DFT results

- NaZnF3 [Pm-3m]: PBE volume 13 A^3/atom [experimental value: NaZnF3 (Pnma): volume = 11.72 Å³/atom (293 K, diffraction)]
- HfTiTe4, neutral Hf vacancy defect (Vac_Hf) in a sheet, 36-atom cell: HSE06 (remark: doubtful: this k-mesh is coarse for a metal) vacuum work function 5.2 eV
- TaMo [Cmmm], (100) surface, 11.2 Å film: PBE vacuum work function 3.9 eV
- YRu3AlSi [P-6m2], Lu substituting for Y (Lu_Y), 1 in 6: PBE (remark: doubtful: it includes the strain energy of another functional's geometry) substitution energy 0.2 eV
- LiBGeO4(1 0 0) surface [I-4], 9.1 Å film: LDA (remark: doubtful: it includes the strain energy of another functional's geometry) surface energy σ 1.6 J/m2
- GeSnC2 [R3m]: PET-OMat-S (machine-learned potential) volume 15 A^3/atom
- NaMnP [P4/nmm], (100) surface, 5.6 Å film: r2SCAN total magnetic moment per atom 0.9 μB/atom
- InGaAlAs3 [P3m1], neutral Al antisite on the As site (Al_As) (next to 3 Al and 1 Ga), 24-atom cell, from the pure elements: rSCAN (remark: doubtful: it includes the strain energy of another functional's geometry) ΔEf 3.1 eV
- Ta3Ti(1 1 0) surface [Fm-3m], 9.3 Å film: PBE surface energy σ 2.2 J/m2
- NiSi [Pmmn], (001) surface, 4.7 Å film: r2SCAN vacuum work function 4.5 eV [experimental value: NiSi (Pnma): work function = 4.82 eV]
- chalcopyrite-type ZnSiP2(1 1 0) surface, 7.6 Å film: SevenNet-0 (machine-learned potential) surface energy σ 0.6 J/m2
- Li2TaNbN4(0 1 0) surface [C2/m], 7.6 Å film: LDA avg. NN distance rNN 2.012 Å, film thickness (nucleus to nucleus) 6.064 Å, minimum nearest-neighbour distance 1.935 Å